## Zn₈Ni₄La (I4/mmm, no. 139)
r2SCAN meta-GGA results
E_form: -0.3 eV per atom

## NbBiO₄ (Pnna, no. 52)
HSE06 hybrid DFT results
theoretical bandgap: 4.3 eV
measured: optical gap 3.08 eV (at an unstated temperature, by diffuse reflectance, on a polycrystal)